Calculated properties

PBE+D3 gives orthorhombic PdS₂ a theoretical Eg of 0.0 eV. Experiment gives PdS2 (Pbca) a band gap of 0.7 eV.

DFT-HSE06 predicts that Tl₃TaS₄ (space group I4̄3m, No. 217) has a theoretical Eg of 3.3 eV. In the lab, it shows an optical gap of 2.6 eV (optical transmittance edge).

LC-ωPBE gives sillenite Bi₁₂GeO₂₀ (r2SCAN-optimized structure) a theoretical Eg of 8.4 eV. In experiments on it, the band gap is 3.25 eV (photoconductivity).

PBE0 gives rock-salt SnTe (space group Fm3̄m, No. 225) a theoretical Eg of 0.7 eV. Measurements on it find a band gap of 0.18 eV.

evGW0 gives Na₂In₂SiS₆ (space group Cc, No. 9) (r2SCAN-optimized structure) a theoretical Eg of 4.4 eV. In experiments on it, the band gap is 3.27 eV (monoclinic).

DD-r2SCANH gives skutterudite CoSb₃ (r2SCAN-optimized structure) (remark: without spin–orbit coupling, which may invert its bands) a theoretical Eg of 0.6 eV. Measurements on CoSb3 (Im-3) find a band gap of 0.03 eV (skutterudite, ultraviolet photoemission spectroscopy).

RPBE gives NaV₂O₄ (space group C2/c, No. 15) a theoretical Eg of 0.0 eV.

CAM-B3LYP predicts that vacancy-ordered double perovskite Cs₂SnI₆ (geometry: r2SCAN-rVV10) has a theoretical Eg of 3.2 eV.

PBEsol with its own U and V gives GdScS3 (space group Pnma) (on the r2SCAN structure) a theoretical Eg of 1.3 eV. In experiments on it, the band gap is 2.1 eV (optical band gap).

r2SCAN with spin-orbit coupling gives rock-salt CaO (space group Fm-3m) (on the r2SCAN structure) a theoretical Eg of 4.2 eV. Measurements on it find a band gap of 6.9 eV (direct, optical).

HSE06+D3 predicts that demicheleite-(Br) (BiSBr) has a theoretical Eg of 2.6 eV. In experiments on BiSBr (Pnma), the band gap is 1.88 eV (SbSI type).

PBE0 gives MgAl₂O₄ spinel a theoretical Eg of 7.9 eV.